Calculated properties

Calculations on RuCoNi intermetallic in C2/m (+1.5% uniaxial strain along [010]) with DFT-PBEsol yield a V/N of 12 A^3/atom. With PET-OMat-S (machine-learned potential), we obtain for ruthenium niobium oxide (RuNbO₄) in Cmmm a V/N of 12 A^3/atom. Calculations on GeSi₅N₈ in R-3m (at 9 GPa) with DFT-PBEsol yield a lattice parameter a of 5.489 Å, a c lattice constant of 13.51 Å, a crystal density of 4.594 g/cm³, an average nearest-neighbor distance ⟨dNN⟩ of 1.803 Å, a min. Ge–1NN distance of 1.940 Å and a distance from germanium to the furthest atom in its first coordination sphere of 1.940 Å. Calculations on TiSi in Cmmm (-1% biaxial strain in the (001) plane) with DFT-PBE yield a lattice parameter a of 3.618 Å, a b of 4.145 Å, a c lattice constant of 3.842 Å, a crystal density of 4.378 g/cm³, an average nearest-neighbor distance ⟨dNN⟩ of 2.639 Å and a min. Ti–1NN distance of 2.639 Å. In experiments on unstrained TiSi (orthorhombic, Pnma), the density is 4.24 g/cm³. With DFT (LDA), we obtain for hafnium zirconium oxide (Hf₃ZrO₈) in P-4m2 (+1.6% biaxial strain in the (110) plane, other dimensions held) a CBM effective mass of 0.90 m_0. With DFT-PBEsol, we obtain for stishovite (SiO₂) (at 4 GPa) a lattice parameter a of 4.173 Å, a c lattice constant of 2.672 Å, a crystal density of 4.288 g/cm³ and an average nearest-neighbor distance ⟨dNN⟩ of 1.761 Å. When SiO2 (stishovite, P42/mnm) at ambient pressure is measured, a = 4.18, c = 2.65 Å (298 K) and the density is 4.3 g/cm³ (approximate value). With DFT-PBE, we obtain for aluminum niobium carbide (AlNbC₂) in R-3m (remark: without LO-TO splitting) a maximum zone-center phonon frequency (no LO-TO splitting) of 713 cm^-1. Calculations on AlAsO₄ in I-4 (+1.6% biaxial strain in the (001) plane, other dimensions held) with DFT-PBEsol yield an average nearest-neighbor distance ⟨dNN⟩ of 1.706 Å, a min. O–1NN distance of 1.696 Å and a distance from oxygen to the furthest atom in its first coordination sphere of 1.757 Å. Calculations on AgInOSe in P3m1 with DFT-PBE yield an electronic DOS in a window of about ±0.2 eV centered on the Fermi energy of 0.468 states/eV per atom. With DFT-PBEsol, we obtain for HfZrNi₆ intermetallic in P-6m2 a lattice parameter a of 5.218 Å, a c lattice constant of 4.242 Å, a crystal density of 10.32 g/cm³ and an average nearest-neighbor distance ⟨dNN⟩ of 2.490 Å. With HSE06@PBE, we obtain for CdZnTe2 in Pmn21 (+2% biaxial strain in the (001) plane, other dimensions held) a theoretical band gap of 1.5 eV. With GW (G0W0 from PBE), we obtain for Mo₂Se₃Te in P3m1 (-3% biaxial strain in the (0001) plane) (remark: doubtful) a theoretical band gap of 1.0 eV. Experimentally, Mo2Se3Te (alloy, P63/mmc) has an optical gap of 1.42 eV (1 layer, photoluminescence peak). Calculations on a two-dimensional crystal of cadmium iodide (CdI₂) with PBE+D3(BJ) (remark: without LO-TO splitting) yield a maximum zone-center phonon frequency (no LO-TO splitting) of 149 cm^-1. Calculations on cadmium mercury selenide (CdHgSe₂) in P3m1 with SevenNet-0 (machine-learned potential) yield a C44 of 9.47 GPa, a ν (Hill average) of 0.386, a longitudinal acoustic velocity (polycrystalline average) of 2.973 km s⁻¹, a polycrystalline transverse sound velocity of 1.281 km s⁻¹ and a Debye temperature (elastic) of 138.0 K. With PET-OMat-S (machine-learned potential), we obtain for Nb4BPTe2 in P-3m1 (+1.5% biaxial strain in the (0001) plane) a strain energy Es of 5.877 meV/atom and an average in-plane stress (tensile positive) of 3.392 GPa. With revPBE, we obtain for NaAgClI in P4/mmm a formation energy of -1.0 eV atom⁻¹. With DFT-r2SCAN, we obtain for TaV₂Si₃C₆ in P3m1 (remark: doubtful: it includes the strain energy of another functional's geometry) a formation energy of -0.2 eV atom⁻¹. Calculations on Fe3Ni3AlSb in Amm2 with SevenNet-l3i5 (machine-learned potential) yield a V/N of 13 A^3/atom. With DFT-PBEsol, we obtain for Ta₂Nb₄AsP₅ in Imm2 a formation energy of -1.0 eV atom⁻¹. With DFT-PBEsol, we obtain for Ni₂AsSb in P-6m2 (at 6 GPa) a relative volume change of -3.808 %. With PET-OMAD-S (machine-learned potential), we obtain for C₃Si₅ in R3m a formation energy of 0.1 eV atom⁻¹. Calculations on Mg3CdN2I2 in Cmm2 (+2.4% uniaxial strain along [010]) with HSE06@PBE (remark: doubtful: the step to a band edge, which was taken from another method's bands, may not hold here) yield a theoretical minimum direct band gap of 1.652 eV. Calculations on cubic LaAlO₃ in Pm-3m with WC (remark: doubtful) yield a harmonic mean of the directional hole effective masses of 0.906 m_0. Calculations on indium gallium phosphide (In₂GaP₃) in Imm2 (+1.5% uniaxial strain along [100], other dimensions held) with MACE-MPA-0 (machine-learned potential) yield a strain energy Es of 1.985 meV/atom and a longitudinal stress in uniaxial tension (+) or compression (−) of 1.691 GPa. With r²SCAN+rVV10, we obtain for Li₂CaGeO₄ in I-42m (-1% biaxial strain in the (001) plane) a CBM effective mass of 0.48 m_0. Calculations on Mo₅Al₃ intermetallic in I4/mcm with DFT-PBE yield a formation energy of -0.1 eV atom⁻¹. Calculations on thorium chromium boride (ThCr₂B₆) in Immm with DFT-r2SCAN yield a lattice parameter a of 3.106 Å, a b of 6.554 Å, a c lattice constant of 8.341 Å, a crystal density of 7.841 g/cm³ and an average nearest-neighbor distance ⟨dNN⟩ of 1.956 Å. Experiment gives ThCr2B6 (Immm) a = 3.158, b = 6.591, c = 8.364 Å (X-ray diffraction, on the paper's own axes). Calculations on TiNb intermetallic in Pmmn with DFT-r2SCAN yield a formation energy of 0.1 eV atom⁻¹. Calculations on IrCo₂Ni intermetallic in P3m1 (+1% uniaxial strain along [1-100]) with DFT-PBE yield a lattice parameter a of 2.634 Å, a c lattice constant of 16.33 Å, a crystal density of 12.57 g/cm³, an average nearest-neighbor distance ⟨dNN⟩ of 2.496 Å, a min. Ir–1NN distance of 2.600 Å and a distance from iridium to the furthest atom in its first coordination sphere of 2.634 Å. With PBE+D3(BJ), we obtain for LiHgB₂C₂ in P-3m1 (at 4 GPa) a V/N of 10 A^3/atom. With PBE+D3(BJ), we obtain for InTe in R3m a bulk elastic modulus of 24 GPa. Experiment gives InTe (I4/mcm) a bulk modulus of 28.7 GPa (high-pressure diffraction). With MACE-MPA-0 (machine-learned potential), we obtain for TiAl in P-6m2 (-1% biaxial strain in the (0001) plane) a V/N of 16 A^3/atom.